DFT results

When tetragonal molybdenum monoboride (+3% uniaxial strain along [001]) is calculated with PET-OMat-S (machine-learned potential), the atomic volume is 10.5 Å^3/atom. When unstrained MoB (I41/amd) is measured, the volume is 10.23 Å³/atom (diffraction). When ordered Hf0.5Ti0.5Si0.5Ge0.5 (P2_1/m, No. 11) (+1.6% biaxial strain in the (001) plane) is calculated with r2SCAN, the atomic volume is 16.7 Å^3/atom. When Ti2Ta3V3 (Immm) is calculated with SevenNet-0 (machine-learned potential), the atomic volume is 16.1 Å^3/atom. We ran PBEsol on AgCuIn2S4 (C2, No. 5) and found that its atomic volume is 22.3 Å^3/atom. We ran LDA on Fe5GaGe2 (I4/mmm) and found that its atomic volume is 10.9 Å^3/atom. We ran PBEsol on RuPd3Ge2Si2 (P4mm, No. 99) and found that its atomic volume is 14.4 Å^3/atom. We ran rVV10 on C6H6INO (P2_1, No. 4) and found that its atomic volume is 11.3 Å^3/atom. We ran PET-OMAD-S+D3(BJ) (machine-learned potential) on anatase-type zirconium oxide and found that its atomic volume is 14.0 Å^3/atom. Experiment gives ZrO2 (P21/c) a volume of 11.88 Å³/atom (diffraction). We ran PBEsol+D3 on TeSbCl (P3m1, No. 156) (remark: doubtful: it relaxed to a cell whose proportions differ from the given one's by over 8%) and found that its atomic volume is 28.9 Å^3/atom. We ran HSE06+D3 on C12H12N2Te2 (P-1, No. 2) and found that its atomic volume is 11.7 Å^3/atom. When C12H12N2Te2 (P-1) is measured, the volume is 11.63 Å³/atom (93 K, diffraction). We ran PET-MAD-S 1.6 (machine-learned potential) on Ba4AsS3 (Pm-3m, No. 221) and found that its atomic volume is 34.1 Å^3/atom. When TaVMn (Imma, No. 74) is calculated with PBEsol, the atomic volume is 13.6 Å^3/atom. We ran HSE12s on TiRuSi (Pnma, No. 62) (-1% uniaxial strain along [010]) and found that its atomic volume is 14.1 Å^3/atom. In experiments on unstrained TiRuSi (Ima2), the volume is 14.16 Å³/atom (diffraction). When C3H6N8 (P-1, No. 2) (at 2 GPa) is calculated with HSE06+D3(BJ), the atomic volume is 7.9 Å^3/atom. In experiments on C3H6N8 (P-1) at ambient pressure, the volume is 8.57 Å³/atom (150 K, diffraction). We ran r2SCAN on MgFeO2 (P4/mmm, No. 123) and found that its atomic volume is 9.5 Å^3/atom. We ran PET-OMAD-S (machine-learned potential) on NiAg8In5 (Amm2) and found that its atomic volume is 17.9 Å^3/atom.